Task: estimate the r2SCAN result for RbSiH2 (C2).
Answer: average distance d_avg from Rb to the 5 nearest atoms 2.997 Å

Q: What does vdW-DF3-opt2 give for FeB-type HfSi?
A: The density of states N(E) averaged over approximately E_F ± 0.2 eV is 0.227 states/eV per atom.

Q: What does HSE06 give for monoclinic YAlI4 (C2/m, monoclinic)?
A: The calculated band gap E_g is 1.13 eV.

Task: estimate the r2SCAN result for Cs2MgH4 (I4/mmm).
Answer: formation energy from the elements -0.33 eV atom⁻¹

Q: What does PET-MAD-S 1.6+D3(BJ) (machine-learned potential) give for cubic LiNbIrIn (F-43m, cubic)?
A: The longitudinal sound velocity v_l (polycrystalline) is 4.906 km/s, the transverse elastic wave velocity in the polycrystal is 2.509 km/s and the Θ_D (elastic) is 334.8 K.

In experiments on MgO (Fm-3m), the volume is 9.33 Å³/atom (diffraction).
Q: What does rigid-ion Morse (force field) give for trigonal MgO (P3m1, trigonal)?
A: The volume is 12.1 A^3/atom.

Task: estimate the r2SCAN result for tetragonal Ba2InO3F (P4/nmm, tetragonal).
Answer: lowest zone-centre optic mode frequency (negative when imaginary) 41.68 cm-1, average electronic part of the relative permittivity 3.603, mean long-wavelength refractive index 1.898 and birefringence (n_e − n_o) -0.046

Task: estimate the PBEsol result for TiNbAu (P-3m1).
Answer: lowest zone-centre optic mode frequency (negative when imaginary) 86.08 cm-1, phonon contribution to the basal-plane electrical resistivity at 300 K 76.42 uOhm cm, c-axis resistivity due to electron-phonon scattering at 300 K 66.33 uOhm cm, electron-phonon coupling parameter 0.625 and electron mean free path at 300 K 3.465 nm

Task: estimate the r2SCAN+rVV10 result for CaSr2Br6 (R-3m).
Answer: ρ 3.657 g/cm^3, average nearest-neighbor distance 3.002 Å, a 4.441 Å, c 55.40 Å and ⟨d_NN⟩ (Sr site, 6-fold coordination) 3.032 Å

Q: What does optB86b-vdW give for triclinic PoS2 (P-1, triclinic)?
A: The calculated band gap E_g is 0.95 eV.

Task: estimate the PBEsol result for tetragonal RbAuSe2 (P4/mbm, tetragonal).
Answer: second-order elastic constant C33 90.54 GPa, second-order elastic constant C44 9.95 GPa, maximum zone-centre phonon frequency ω_max of the modelled cell 227.3 cm-1, VRH Poisson's ratio 0.285, longitudinal sound velocity v_l (polycrystalline) 2.447 km/s and transverse elastic wave velocity in the polycrystal 1.341 km/s

Q: What does r2SCAN give for trigonal CsK2Br3 (P-3m1, trigonal)?
A: The volume is 40.0 A^3/atom.

Task: estimate the PBEsol result for monoclinic LuAlSi2O7 (C2, monoclinic).
Answer: bulk elastic modulus 162 GPa

Q: What does HSEsol give for orthorhombic Mg4BeSe2Te3 (Imm2, orthorhombic) (remark: doubtful)?
A: The m_h* (harmonic average over directions) is 0.517 m_e.

Task: estimate the r2SCAN result for hexagonal LiLa2C3O9F (P-6m2, hexagonal) (remark: doubtful).
Answer: m_h* (harmonic average over directions) 1.955 m_e

Task: estimate the PET-OMAD-S (machine-learned potential) result for hexagonal Ru5Cu3 (P-6m2, hexagonal).
Answer: formation energy from the elements 0.08 eV atom⁻¹

Q: What does PET-OMat-S (machine-learned potential) give for monoclinic ordered GeS0.4Te0.6 (Cm, monoclinic)?
A: The volume is 25.7 A^3/atom.

Task: estimate the PBEsol result for tetragonal ordered ZnS0.25Se0.5Te0.25 (P-4m2, tetragonal).
Answer: second-order elastic constant C13 51.38 GPa, second-order elastic constant C33 84.65 GPa, second-order elastic constant C44 37.80 GPa, VRH Poisson's ratio 0.306, longitudinal sound velocity v_l (polycrystalline) 4.386 km/s and transverse elastic wave velocity in the polycrystal 2.320 km/s

Task: estimate the r2SCAN+D4 result for monoclinic ordered Sr0.5Ca0.5Bi2O4 (Cm, monoclinic).
Answer: volume 17.6 A^3/atom

Task: estimate the r2SCAN+rVV10 result for cubic ScMnNi4 (F-43m, cubic).
Answer: volume 12.6 A^3/atom

Task: estimate the vdW-DF3-opt1 result for rhombohedral Pb2Te3 (R-3m, rhombohedral).
Answer: volume 33.3 A^3/atom

Q: What does MACE-MPA-0 (machine-learned potential) give for ZnSiO3 (Pm-3m)?
A: The modulus of rigidity (Hill average) is 116.5 GPa, the VRH-averaged elastic modulus E is 296.6 GPa, the second-order elastic constant C11 is 301.1 GPa, the second-order elastic constant C12 is 176.7 GPa, the second-order elastic constant C44 is 177.1 GPa and the VRH Poisson's ratio is 0.273.

Q: What does MACE-MPA-0 (machine-learned potential) give for tetragonal NbNiSi (I4/mmm, tetragonal)?
A: The second-order elastic constant C44 is 88.64 GPa, the VRH Poisson's ratio is 0.309, the longitudinal sound velocity v_l (polycrystalline) is 6.717 km/s, the transverse elastic wave velocity in the polycrystal is 3.529 km/s and the Θ_D (elastic) is 492.1 K.

Q: What does LDA give for 1T-VSe2 (P-3m1) (+2% uniaxial strain along [0001])?
A: The magnetization M is 0.00 Bohr magnetons per atom.